1. Ga1 In1 S3 [P6<sub>3</sub>/mmc, hexagonal]: HSEsol theoretical smallest direct gap 0.796 eV [observed: Ga1 In1 S3 (P61): band gap = 2.73 eV (imaging spectroscopic ellipsometry)]
2. Br1 I2 Nb1 O1 [C2/m, monoclinic]: GW (G0W0@r²SCAN) theoretical smallest direct gap 2.076 eV
3. Cd1 Mg1 O6 Sn4 [Pm, monoclinic], (001) plane strained biaxially by +2%: DSH theoretical smallest direct gap 1.925 eV
4. C<sub>28</sub>H<sub>18</sub>P<sub>6</sub> [P-1, triclinic]: DFT (LDA) theoretical smallest direct gap 1.338 eV
5. Al1 Cu1 Se4 Sn1 [I-4, tetragonal]: WC theoretical smallest direct gap 0.672 eV
6. Ag<sub>2</sub>O<sub>3</sub> (silver(III) oxide) [Fdd2, orthorhombic], (100) plane strained biaxially by -2%: DFT-PBEsol theoretical smallest direct gap 0.663 eV
7. As3 B4 Ga1 P1 Sb1 [P1, triclinic], +2% (100) biaxial strain, out-of-plane dimension fixed: DFT-HSE06 theoretical smallest direct gap 2.466 eV
8. RbBeAs [P63/mmc], on the lattice of RbBeP: DFT-HSE06 theoretical smallest direct gap 1.339 eV, shear modulus (Hill average) 36.06 GPa, Young's modulus (Hill average) 89.55 GPa, elastic constant C11 148.0 GPa, elastic constant C12 46.93 GPa, elastic constant C13 14.19 GPa
9. Ge3 Se3 Sn1 Te1 [Amm2, orthorhombic], (100) plane strained biaxially by +2%: r²SCAN0 theoretical smallest direct gap 1.342 eV, median energy of the optical transitions 2.661 eV
10. Cu1 Ga1 O1 S1 [R3m, rhombohedral]: DFT-HSE06 theoretical smallest direct gap 1.248 eV
11. InGa4P2As3 [Imm2], -4.5% biaxial strain in the (001) plane: DFT-HSE06 theoretical smallest direct gap 1.635 eV, energy relative to the unstrained cell 38.78 meV/atom, mean in-plane stress, positive in tension -6.575 GPa
12. In2 Mg1 N4 Sn1 [Pmm2, orthorhombic]: DFT-r2SCAN theoretical smallest direct gap 0.662 eV
13. ordered Ba<sub>0.5</sub>Sr<sub>0.5</sub>Cl<sub>2</sub> [P4/mmm, tetragonal]: DFT-r2SCAN theoretical smallest direct gap 5.689 eV
14. C10 Hg1 Mn2 O10 [P-1, triclinic], under 1.5 GPa: DFT-HSE06 theoretical smallest direct gap 3.841 eV
15. Cd2 Hg1 Te4 Zn1 [Pm, monoclinic]: HSE06@PBE theoretical smallest direct gap 1.058 eV
16. Bi2 Cs1 K4 Li1 [P3m1, trigonal]: DFT-r2SCAN theoretical smallest direct gap 0.446 eV
17. I2 O1 S1 [P2<sub>1</sub>/c, monoclinic], under 1 GPa: r²SCAN+D3(BJ) theoretical smallest direct gap 1.494 eV
18. ZnGeF6 [P-31c]: DFT (LDA) theoretical smallest direct gap 4.607 eV
19. Bi2 Mg1 Te4 [R-3m, rhombohedral]: DFT (LDA) theoretical smallest direct gap 0.615 eV
20. oxammite (C<sub>2</sub>H<sub>10</sub>N<sub>2</sub>O<sub>5</sub>), under 4 GPa: DD-RSH-CAM theoretical smallest direct gap 7.878 eV
21. 1T-zirconium disulfide: DFT-HSE06 theoretical smallest direct gap 2.393 eV
22. Cu2 O2 Se2 Sr2 Zn1 [I4/mmm, tetragonal]: N12-SX theoretical smallest direct gap 2.047 eV [observed: band gap = 2.2 eV]
23. C<sub>2</sub>H<sub>6</sub>Hg [P2<sub>1</sub>/c, monoclinic], under +2.25% shear between [001] and [010]: r²SCAN+D3(BJ)-ATM theoretical smallest direct gap 4.507 eV
24. Al3 In1 P2 Sb2 [Cmm2, orthorhombic]: DFT-HSE06 theoretical smallest direct gap 1.100 eV
25. C28H30O2S2 [P-1], at 4 GPa: r²SCAN+D3(BJ) (remark: doubtful: the cell isn't fully relaxed) theoretical smallest direct gap 0.664 eV
26. C28H32HgO9 [C2]: GW (G0W0@r²SCAN) theoretical smallest direct gap 4.494 eV
27. C8H6N2O2Se4 [P-1], at 1.5 GPa: DFT-r2SCAN theoretical smallest direct gap 0.630 eV
28. Mg2Zn2Se3Te [P3m1], on the lattice of Cd2Zn2Se3Te: WC theoretical smallest direct gap 0.512 eV
29. Lu1 Rb1 Te2 [P6<sub>3</sub>/mmc, hexagonal]: DFT-HSE06 theoretical smallest direct gap 2.968 eV, shear modulus (Hill average) 18.00 GPa, Young's modulus (Hill average) 44.88 GPa, elastic constant C11 54.52 GPa, elastic constant C12 18.35 GPa, elastic constant C13 16.74 GPa
30. Cu8 F6 S1 [R-3, rhombohedral]: HSE12s theoretical smallest direct gap 1.494 eV
31. Be3 Mg1 Se4 [P-43m, cubic], (001) plane strained biaxially by -1.5%: B1WC theoretical smallest direct gap 3.439 eV, energy relative to the unstrained cell 3.070 meV/atom, mean in-plane stress, positive in tension -1.699 GPa
32. Cs2 F6 N1 Na1 [Fm-3m, cubic], under 3 GPa: DFT-HSE06 theoretical smallest direct gap 4.340 eV, hole mass (harmonic mean over directions) 6.414 m_e